PbCdSSe (P3m1), +1% uniaxial strain along [11-20], other dimensions held / DFT-LDA / calculated direct gap E$_{g}$,dir 0.673 eV
In3GaP4 (Cm), +1% uniaxial strain along [001], other dimensions held / DFT (PBEsol) / calculated direct gap E$_{g}$,dir 0.527 eV [measured: In0.75Ga0.25P (P63mc): band gap 1.6 eV (nanostructure, 10 K, photoluminescence assigned to band-to-band emission)]
YScIn$_{2}$N$_{4}$ (No. 8) / HSE06 hybrid DFT / calculated direct gap E$_{g}$,dir 2.322 eV
Cd2SeTe (P3m1), +1.6% biaxial strain in the (0001) plane / DFT (PBE) / calculated direct gap E$_{g}$,dir 0.204 eV
Sr$_{2}$TiSnO$_{6}$ (No. 87), +3% [110] uniaxial strain, lateral dimensions fixed / HSE03 / calculated direct gap E$_{g}$,dir 3.913 eV
rubidium hexafluoroplatinate(IV) (No. 164) / HSE06 hybrid DFT / calculated direct gap E$_{g}$,dir 4.799 eV
moly disulfide, two-dimensional structure, uniaxially strained by +1% along a shortest lattice vector / PBE0@PBE / calculated direct gap E$_{g}$,dir 2.780 eV
Ba2ZrPbO6 (P4/mmm) / HSE06@PBE / calculated direct gap E$_{g}$,dir 2.328 eV
ordered As$_{2}$S$_{1.5}$Se$_{1.5}$, two-dimensional structure, ε$_{biax}$ = +1% in plane / HSE06@PBE / calculated direct gap E$_{g}$,dir 1.610 eV
Rb$_{3}$NbO$_{8}$ (No. 121) / r2SCAN meta-GGA / calculated direct gap E$_{g}$,dir 3.484 eV
Sb$_{2}$Ti$_{2}$O$_{7}$ (No. 227) / DFT (PBEsol) / calculated direct gap E$_{g}$,dir 1.928 eV
ordered Mg$_{0.5}$Zn$_{0.5}$GeO$_{3}$ (No. 146) / HSE06@PBE / calculated direct gap E$_{g}$,dir 5.278 eV
AgLiTa$_{2}$O$_{6}$ (No. 65), at a pressure of 3 GPa / RPBE / calculated direct gap E$_{g}$,dir 1.584 eV
Sr$_{2}$BiTaO$_{6}$ (No. 25), lattice parameters set to Ba$_{2}$BiTaO$_{6}$ values / r2SCAN meta-GGA / calculated direct gap E$_{g}$,dir 2.493 eV
galena (lead monosulfide), +3.6% axial strain in the [111] direction / DFT-LDA (remark: doubtful: the gap is so narrow that the bands may be crossed or inverted) / calculated direct gap E$_{g}$,dir 0.347 eV [measured: unstrained PbS (rocksalt, Fm-3m): smallest direct gap 0.41 eV (300 K, direct)]
SnGeO4 (I41md), -1.5% biaxial strain in the (001) plane / revPBE+D3 / calculated direct gap E$_{g}$,dir 0.457 eV
In2AlGaSb2As2 (Fmm2) / r2SCAN meta-GGA / calculated direct gap E$_{g}$,dir 0.294 eV
wurtzite magnesium telluride, -2.4% equibiaxial strain in (0001) / PBE0@PBE / calculated direct gap E$_{g}$,dir 3.950 eV [measured: unstrained MgTe (β, wurtzite, P63mc): band gap 3.49 eV (direct)]
elemental selenium (No. 152), +0.75% equibiaxial strain in (0001) / HSE06 hybrid DFT / calculated direct gap E$_{g}$,dir 1.255 eV [measured: unstrained Se (P3221): smallest direct gap 1.95 eV (at an unstated temperature)]
Na$_{3}$AlGeSe (No. 46) / HSE06@PBE / calculated direct gap E$_{g}$,dir 1.234 eV
BiSbSe$_{3}$ (No. 12) / HSE06 hybrid DFT (remark: doubtful: the step to a band edge, which was taken from another method's bands, may not hold here) / calculated direct gap E$_{g}$,dir 0.155 eV
ordered Mg$_{0.75}$Zn$_{0.25}$O (No. 123) / HSE06+D3(BJ) / calculated direct gap E$_{g}$,dir 5.312 eV
K$_{3}$Cl$_{2}$I (No. 187), at a pressure of 6 GPa / WC / calculated direct gap E$_{g}$,dir 3.461 eV
Ce$_{2}$SrPbO$_{6}$ (No. 146) / HSEsol / calculated direct gap E$_{g}$,dir 3.626 eV